When Be8 Ru3 Ti1 in P3m1 is calculated with DFT-r2SCAN, the enthalpy of formation is -0.46 eV atom⁻¹.
When Se1 Ti1 in Pnma is calculated with r²SCAN+rVV10, the enthalpy of formation is -1.30 eV atom⁻¹. In the lab, Se1 Ti1 (phase not stated) shows a formation enthalpy of -222 kJ/mol (298.15 K, provisional value, uncertainty 42 kJ/mol, phase homogeneity range uncertain, calorimetry).
When Cu6 Mn9 O20 in Cm is calculated with r²SCAN+U+rVV10, the enthalpy of formation is -1.56 eV atom⁻¹.
When C2 Si1 Ti4 in P6_3/mmc is calculated with DFT-r2SCAN, the enthalpy of formation is -0.80 eV atom⁻¹.
We ran DFT-r2SCAN on Li1 Mn4 N4 in I4/m and found that its enthalpy of formation is -0.51 eV atom⁻¹.
We ran DFT-r2SCAN on Li2 O1 in Pnma and found that its enthalpy of formation is -1.89 eV atom⁻¹. In the lab, Li2 O1 (fluorite type, Fm-3m) shows a formation enthalpy of -2.058 eV/atom (298 K).
We ran r²SCAN+rVV10 on Li1 Se2 Sn1 in Cm and found that its enthalpy of formation is -0.80 eV atom⁻¹.
When 3R-CuScO2 is calculated with DFT-r2SCAN, the enthalpy of formation is -2.59 eV atom⁻¹.
When YCrTeO6 in P-31c is calculated with DFT-HSE06, the enthalpy of formation is -2.23 eV atom⁻¹.
We ran DFT-r2SCAN on Mg1 Mn2 in P6_3/mmc and found that its enthalpy of formation is 0.04 eV atom⁻¹.
We ran DFT-r2SCAN on alpha-LiSiON and found that its enthalpy of formation is -2.04 eV atom⁻¹.
When Co2MnSi in Imm2 is calculated with DFT-r2SCAN, the enthalpy of formation is -0.29 eV atom⁻¹. Experimentally, Co2MnSi (Fm-3m) has a formation enthalpy of -0.439 eV per atom (at 298 K, by direct synthesis calorimetry).
When Ga1 N2 Zr3 in P6_3/mmc is calculated with DFT-r2SCAN, the enthalpy of formation is -1.48 eV atom⁻¹.
We ran DFT-r2SCAN on Fe3 Ga1 Ge2 in P6/mmm and found that its enthalpy of formation is -0.08 eV atom⁻¹.
We ran DFT-r2SCAN on Ca5 S8 Y3 in R-3m and found that its enthalpy of formation is -2.37 eV atom⁻¹.
When AsTe2 in C2/m is calculated with vdW-DF-cx, the enthalpy of formation is 0.04 eV atom⁻¹.
We ran DFT-r2SCAN on Hf3 N8 Sc5 in R-3m and found that its enthalpy of formation is -2.15 eV atom⁻¹.
When Ti4NbBi4 in I4/m is calculated with DFT-PBEsol, the enthalpy of formation is -0.23 eV atom⁻¹.
When Heusler Co2TiSn is calculated with DFT-r2SCAN, the enthalpy of formation is -0.37 eV atom⁻¹. In the lab, it shows a formation enthalpy of -154 kJ/mol (powder, 298 K, high-temperature direct synthesis calorimetry).
We ran DFT-r2SCAN on S3 Ti1 V1 in P2_1/m and found that its enthalpy of formation is -1.42 eV atom⁻¹.
We ran DFT-HSE06 on Ag1 Ga5 S8 in P-42m and found that its enthalpy of formation is -0.74 eV atom⁻¹.
When Fe1 Ga6 Sn2 in Amm2 is calculated with DFT-r2SCAN, the enthalpy of formation is 0.09 eV atom⁻¹.
We ran DFT-r2SCAN on α-LiGaO2 and found that its enthalpy of formation is -2.18 eV atom⁻¹.
When B4 Pt1 Rh4 Sr2 in Fmmm is calculated with DFT-r2SCAN, the enthalpy of formation is -0.67 eV atom⁻¹.